{"compound": "Ni3Sn2Sb2", "space_group": "C2/m", "system": "+0.5% uniaxial strain along [001]", "method": "PET-OMat-S (machine-learned potential)", "mean atomic volume [A^3/atom]": 18.5}
{"compound": "B20 CoSi", "system": "at 12 GPa", "method": "r2SCAN", "mean atomic volume [A^3/atom]": 10.1}
{"compound": "NiCdO4", "space_group": "Amm2", "system": "at 10 GPa", "method": "PBE+D3(BJ)", "mean atomic volume [A^3/atom]": 10.1}
{"compound": "Cs₂Pb₂Br₅I", "space_group": "Cmmm", "system": "+0.8% biaxial strain in the (010) plane", "method": "PBEsol", "mean atomic volume [A^3/atom]": 42.5}
{"compound": "Ba₄Cu₂O₃Se₃", "space_group": "Cm", "method": "r2SCAN+D4", "mean atomic volume [A^3/atom]": 23.4}
{"compound": "CuCoV₂O₇", "space_group": "C2", "method": "PBE+U", "mean atomic volume [A^3/atom]": 13.9}
{"compound": "CuFeP", "space_group": "P-62m", "method": "PBE", "mean atomic volume [A^3/atom]": 12.0}
{"compound": "NiPdGeSi", "space_group": "Pmn2₁", "method": "r2SCAN", "mean atomic volume [A^3/atom]": 14.1}
{"compound": "Sr₂TiRuO₆", "space_group": "P4/mmm", "system": "+1.6% biaxial strain in the (001) plane", "method": "PBEsol", "mean atomic volume [A^3/atom]": 12.1}
{"compound": "Li₃Ga", "space_group": "Fm-3m", "system": "+0.5% uniaxial strain along [111]", "method": "MACE-MPA-0 (machine-learned potential)", "mean atomic volume [A^3/atom]": 16.3}
{"compound": "hexagonal NiSe", "space_group": "P63/mmc", "system": "+2% biaxial strain in the (0001) plane", "method": "PBEsol", "mean atomic volume [A^3/atom]": 15.1, "experiment": "unstrained NiSe (P63/mmc): volume 15.51 Å³/atom (diffraction)"}
{"compound": "AlGa₃N₄", "space_group": "P3m1", "system": "-2.25% uniaxial strain along [11-20]", "method": "AM05", "mean atomic volume [A^3/atom]": 11.1}